Ba12Sr5RhU6O36 (space group P-1) / HSE / volumetric mass density 6.83 g/cc / energy relative to the most stable decomposition products 28 meV atom⁻¹
PtSn (space group Pm-3m) / r2SCAN+rVV10 / net magnetization 0.00 μB per atom
SrHf8C2N8 (space group P2/m), pH: 7 / a Pourbaix diagram (r2SCAN, with tabulated energies of ions and oxides) / ΔG_pbx (pH 7, 0 V) 1.78 eV atom⁻¹ / fraction of non-O, non-H atoms dissolved or released as gas at pH 7 and 0 V 58 % / volume of oxygen-bearing solid decomposition products relative to the original volume at 0 V and pH 7 1.1
HfZr4Ge3 (space group I4/mcm) / r²SCAN / minimum plasma energy ħω_p over all directions 1.80 eV / highest Drude plasma frequency along any direction 3.31 eV / plasma frequency for light polarized along a 1.80 eV / b-axis plasma frequency 1.80 eV / ωp,c 3.31 eV / RMS Fermi velocity vF,rms 2.96 10⁵ m/s
TiNi15Cu14H16 (space group P4) / r²SCAN / E_form -0.02 eV atom⁻¹
In4SeS3 (space group Pmn21) / r2SCAN+rVV10 / net magnetization 0.00 μB per atom
Bi10PdO9Br10 (space group P-4), (001) surface / r2SCAN+rVV10 / specific surface energy 0.17 J m⁻²
LaIrGa (space group Pnma) / r²SCAN / volumetric mass density 10.65 g/cc / energy relative to the most stable decomposition products -10 meV atom⁻¹ / atomization energy per atom 5.48 eV atom⁻¹ / N(EF) 0.63 per eV per atom
(0001)-oriented SrI2 surface (space group P-3m1) / r2SCAN+rVV10 / VBM depth below vacuum 7.05 eV
Hg3(BO3)2 (space group R-3c) / r²SCAN / net magnetization 0.00 μB per atom
InAl2As3 (space group Cmc2_1) / HSE / calculated minimum direct band gap 2.08 eV / calculated band gap including spin-orbit coupling 1.97 eV
(0001)-oriented Co2NbAl surface (space group P6_3/mmc) / r²SCAN / specific surface energy 2.46 J m⁻²
CsLa4Al2Si8 (space group P-3m1) / r²SCAN / elastic shear modulus 39 GPa / modulus of elasticity in tension 97 GPa
IrPd21Ge8Te6 (space group Cm), (001) surface / r²SCAN / specific surface energy 0.47 J m⁻²
LaO(NO3) (space group Pcca) / r²SCAN / volume per atom 13.1 Å3/atom
(100)-oriented Os2Ir5Al8 surface (space group Cmmm), slab: large / r²SCAN / adsorption energy of CO calculated with the r²SCAN functional -1.90 eV